We ran GGA-PBE on tetragonal KCuNbN2 in P-4m2, tetragonal and found that its electronic density of states near the Fermi level (within about 0.2 eV) is 0.556 states/eV per atom.
When Pb3HfZrTiO9 in P3m1 is calculated with r²SCAN, the mean atomic volume is 13.8 A^3/atom.
We ran HSE on a 2D sheet of MoS3 (-0.5% biaxial strain in its plane) (remark: doubtful: the cell may not be fully relaxed) and found that its theoretical smallest valence-to-conduction band gap at the same k-point is 1.513 eV.
When tetragonal GaNO4 in I-4, tetragonal (on the lattice of AlNO4) is calculated with SevenNet-l3i5+D3(BJ) (machine-learned potential), the G_Hill is 19.27 GPa, the E_VRH is 51.36 GPa, the C11 is 84.55 GPa, the C12 is 18.95 GPa, the C13 is 47.30 GPa and the C33 is 65.66 GPa.
We ran rev-vdW-DF2 on alpha-AgF2 in Pbca (-3% uniaxial strain along [100]) and found that its mean atomic volume is 14.0 A^3/atom. When unstrained AgF2 (Pbca) is measured, the volume is 13.80 Å³/atom (diffraction).
When monoclinic CrTiCN in Cm, monoclinic (-1.5% biaxial strain in the (001) plane) is calculated with LDA, the electronic density of states near the Fermi level (within about 0.4 eV) is 0.553 states/eV per atom and the largest single-site spin moment (m_max) is 1.109 μ_B.
We ran PET-OMat-S+D3(BJ) (machine-learned potential) on a 2D sheet of In5GaSe6 (+3% biaxial strain in its plane) and found that its E_strain is 12.59 meV/atom and its average in-plane stress (tensile positive) is 1.842 N/m.
When tetragonal TeSe3 in P4/mmm, tetragonal (+1.6% uniaxial strain along [001]) is calculated with r²SCAN, the electronic density of states near the Fermi level (within about 0.2 eV) is 0.523 states/eV per atom and the uniaxial stress (tension positive) is 1.135 GPa.
We ran PBE+D3(BJ) on rhombohedral MgS2 in R-3m, rhombohedral (started as C2/m) and found that its formation energy per atom is -0.94 eV atom⁻¹.
We ran LDA on orthorhombic ordered In0.25Al0.75BN2 in Pmm2, orthorhombic and found that its electron band mass is 0.62 mₑ.
When CuCoNi2 in F-43m is calculated with SevenNet-l3i5 (machine-learned potential), the C11 is 149.2 GPa, the C12 is 188.1 GPa and the C44 is 145.1 GPa.
We ran PBE+U on Rb2Fe3ZnF12 in C2/m and found that its a-axis length is 12.78 angstrom, its b-axis lattice constant is 7.475 angstrom, its lattice parameter c is 7.463 angstrom and its lattice parameter β (conventional cell) is 124.5 degrees.
We ran RPBE on CdCr2S4 thiospinel and found that its net magnetic moment μ is 0.86 μB/atom. In experiments on it, the saturation moment per atom is 0.8571 μB.
When orthorhombic Sr4ScMn2O9 in Fmm2, orthorhombic is calculated with r²SCAN, the net magnetic moment μ is 0.44 μB/atom.
When orthorhombic CrAl2B2 in Imm2, orthorhombic is calculated with GGA-PBE (remark: doubtful: it includes the strain energy of another functional's geometry), the formation energy per atom is 0.10 eV atom⁻¹.
We ran GGA-PBEsol on rhombohedral Ga4PbSi in R3m, rhombohedral (+1% uniaxial strain along [0001]) and found that its mean atomic volume is 20.8 A^3/atom.
We ran GGA-PBEsol on tetragonal Si2GeC in P-4m2, tetragonal and found that its theoretical energy band gap is 0.00 eV.
We ran GGA-PBEsol on cubic Ca2AuAs in Fm-3m, cubic (+1.5% biaxial strain in the (110) plane) and found that its mean atomic volume is 23.3 A^3/atom.
We ran GGA-PBE on trigonal Sm7V6Al7 in P-3m1, trigonal and found that its formation energy per atom is -0.09 eV atom⁻¹.
We ran PW91 on face-centered cubic Ta and found that its mean atomic volume is 18.8 A^3/atom. As measured, Ta (P-421m) has a volume of 18.44 Å³/atom (295 K, diffraction).
When trigonal Ga3ScAl2N6 in P31m, trigonal (+1% biaxial strain in the (0001) plane) is calculated with GGA-PBEsol, the theoretical smallest valence-to-conduction band gap at the same k-point is 2.512 eV.
We ran PET-OMAD-S (machine-learned potential) on tetragonal B2PN in P-4m2, tetragonal (on the lattice of B2AsN) and found that its lowest optical phonon frequency at Γ (imaginary shown as negative) is 390.5 1/cm.
We ran GGA-PBEsol on HfZrSi2O8 in I-4m2 and found that its a-axis length is 6.608 angstrom, its lattice parameter c is 5.986 angstrom, its ρ_calc is 5.767 g/cm³, its average nearest-neighbor distance ⟨dNN⟩ is 1.720 angstrom, its shortest Zr–X distance (X in the first shell) is 2.122 angstrom and its first-shell Zr bond distance (max.) is 2.262 angstrom.
When rutile TiO2 in P42/mnm is calculated with LDA (remark: doubtful), the theoretical energy band gap is 1.81 eV. Measurements on it find a band gap of 3.0 eV (rutile).
We ran r²SCAN on a sheet of HfPtS4 and found that its electron affinity (EA) is 5.29 eV.
We ran LDA on zinc-blende GaAs in F-43m and found that its mean atomic volume is 22.1 A^3/atom. As measured, GaAs (F-43m) has a volume of 22.59 Å³/atom (diffraction).
When cubic ordered InSb0.75P0.25 in P-43m, cubic (-1.5% uniaxial strain along [110]) is calculated with LDA (remark: without LO-TO splitting), the highest optical phonon frequency at Γ is 286 1/cm.
When cubic BaCuAlH6 in F-43m, cubic is calculated with GGA-PBEsol, the mean atomic volume is 11.4 A^3/atom.
We ran GGA-PBE on tetragonal Ni2B in I4/mcm, tetragonal and found that its a-axis length is 4.976 angstrom, its lattice parameter c is 4.266 angstrom, its ρ_calc is 8.062 g/cm³, its average nearest-neighbor distance ⟨dNN⟩ is 2.133 angstrom, its shortest Ni–X distance (X in the first shell) is 2.134 angstrom and its first-shell Ni bond distance (max.) is 2.720 angstrom. As measured, it has a = 4.99, c = 4.244 Å (CuAl2 type) and a density of 7.9 g/cm³ (298 K).
We ran GGA-PBEsol on tetragonal WSi2 in P4/mmm, tetragonal (remark: without LO-TO splitting) and found that its highest optical phonon frequency at Γ is 481 1/cm. Experimentally, WSi2 (I4/mmm) has a highest zone-centre phonon of 450 cm⁻¹ (film, Raman scattering).
We ran SevenNet-0 (machine-learned potential) on trigonal In2GaSbAs2 in P3m1, trigonal (-1.6% uniaxial strain along [0001]) and found that its mean atomic volume is 29.6 A^3/atom.
When monoclinic HfO2 (+1.2% biaxial strain in the (001) plane) is calculated with GGA-PBEsol, the half-trace of the in-plane stress tensor (compression negative) is 5.118 GPa.